Computed values

Crystal & Space group & Case & Functional & Atomic volume [Å^3/atom] & experiment \\
\hline
tetragonal Fr2MoOBr5 & #107 & - & HISS & 36.5 & - \\
tetragonal YBiV2O8 & #119 & - & PET-OMat-S (machine-learned potential) & 14.3 & - \\
tetragonal Zn2PBr & #122 & -1.5% [001] uniaxial strain & GGA-PBEsol & 22.8 & - \\
monoclinic VZn2Al & #12 & - & GGA-PBEsol & 13.6 & - \\
Ca2SnS3 & Immm & - & GGA-PBEsol & 23.1 & - \\
orthorhombic In6PAs5 & #21 & - & r²SCAN & 28.0 & - \\
D022 VAl3 & I4/mmm & -0.5% biaxial strain in the (110) plane & MACE-MPA-0 (machine-learned potential) & 14.1 & - \\
tetragonal CuHg2GaTe4 & #121 & - & PET-OMat-S (machine-learned potential) & 32.3 & - \\
tetragonal Ti4IrAu & #123 & - & HSE06 & 16.1 & - \\
monoclinic ordered K1.5Rb0.5InSb & #6 & - & HISS & 38.1 & - \\
monoclinic Ga2Ge2O7 & #12 & - & r²SCAN & 11.2 & - \\
trigonal InAl2PAs2 & #156 & - & GGA-PBEsol & 23.7 & - \\
hexagonal ScCo3B2 & #191 & - & r²SCAN & 10.0 & volume 10.27 Å³/atom (diffraction) \\
Zr4ZnInN2 & P-6m2 & - & GGA-PBEsol & 16.5 & - \\
tetragonal TiNbO4 & #119 & +1% [001] uniaxial strain & GGA-PBEsol & 12.2 & - \\
Li3VSe2Te2 & Cmm2 & - & HISS & 32.7 & - \\
orthorhombic ordered Hg0.25Zn0.75Se0.25Te0.25S0.5 & #25 & - & Stillinger-Weber (force field) & 23.9 & - \\
triclinic Pt10PbGe & #2 & - & HSE06 & 15.9 & - \\
orthorhombic MnCoPtNi & #47 & under biaxial strain of -0.75% in the (001) plane & optB86b-vdW & 12.0 & - \\
stannite Cu2HgSiTe4 & #121 & - & r2SCAN+D4 & 27.7 & - \\
tetragonal SrNbO3 & #127 & - & GGA-PBEsol & 12.9 & SrNbO3 (Pnma): volume 13.07 Å³/atom (diffraction) \\
tetragonal SrCu2O2 & #141 & - & HSE06 & 14.8 & - \\
PtGeSi & Imm2 & - & LAK & 16.7 & - \\
monoclinic BaSr5Ga6 & #8 & - & r²SCAN & 35.0 & - \\
tetragonal ordered Ca4Sn0.5Ge0.5P & #139 & 3 GPa & HSEsol & 27.3 & - \\
monoclinic Na2AcYS4 & #10 & - & GGA-PBEsol & 24.4 & - \\
cubic KSrMg4 & #216 & - & WC & 31.5 & - \\
CuInTe2 & I-42d & -1% uniaxial strain along [100] & HISS & 30.1 & unstrained CuInTe2 (I-42d): volume 29.33 Å³/atom (diffraction) \\
hexagonal ordered W0.5Mo0.5S2 & #187 & -1% [11-20] uniaxial strain & rev-vdW-DF2 & 17.9 & - \\
rhombohedral GeSi6C & #160 & - & r²SCAN & 18.1 & - \\
trigonal ordered LiTaSe0.5S1.5 & #156 & -0.75% [1-100] uniaxial strain & PET-OMat-S (machine-learned potential) & 16.4 & - \\
Zr2SnPtSe8 & P3m1 & +1% biaxial strain in the (0001) plane & r2SCAN+D3(BJ) & 24.9 & - \\